We ran AMSET in r2SCAN with spin-orbit coupling on ZrS2 (P-3m1) (temperature: 300, carriers: electrons, doping: 19) and found that its AMSET electron drift mobility at room temperature is 36 cm2/V·s, its thermoelectric power from AMSET for 10¹⁹ electrons/cm³ at room temperature is -336 μV/K and its (S²σ)_max (n-type, T = 300 K, AMSET) is 28.9 μW/(cm K²). Experimentally, it has an electron mobility of 4.3 cm²/(V s) (C6 (CdI2 type), single crystal, 1.1e+18 carriers per cm³, in the basal plane, 298 K, Hall mobility, n-type).
When orthorhombic CaIr2B2 (Fddd) is calculated with r2SCAN, the cell volume per atom is 14.7 A^3/atom. When it is measured, the volume is 14.59 Å³/atom (diffraction).
When monoclinic Na2CdSiO4 (Pc) is calculated with HSE06, the calculated smallest direct gap is 4.27 eV.
When tetragonal HgCdTe2 (P-4m2) is calculated with r2SCANh, the calculated smallest direct gap is 0.75 eV and the theoretical density is 6.73 g/cm3.
When the (001) surface of stannite copper cadmium germanium sulfide is calculated with r2SCAN+rVV10, the surface formation energy is 0.54 J/m^2.
We ran r2SCAN on orthorhombic TlSn2Te3 (Immm) and found that its G is 15 GPa and its Young's modulus is 40 GPa.
When orthorhombic Co7Ni5 (Pmm2) is calculated with r2SCAN, the net spin moment is 1.36 μB/atom.
We ran r2SCAN on HfVGe (I4/mmm) and found that its largest site-resolved magnetic moment is 1.17 μB, its saturation magnetization is 0.00 T, its modulus of the electron spin polarization P(EF) is 0.00 % and its ferromagnetic stabilization energy relative to the lowest competing magnetic order is -33 meV per magnetic atom.
When monoclinic Mn2Fe3Ga3 (C2/m) is calculated with r2SCAN, the net spin moment is 0.33 μB/atom.
We ran rev-vdW-DF2 on Bi4P2Te3 (P-3m1) and found that its net spin moment is 0.00 μB/atom.
When the (201) surface of cubic CuTeSe (P2_13) is calculated with RPBE, the surface formation energy is 0.05 J/m^2.
When monoclinic Sr7CaMn4Ge8O4S24 (Cm) is calculated with r2SCAN, the calculated band-gap energy is 2.40 eV.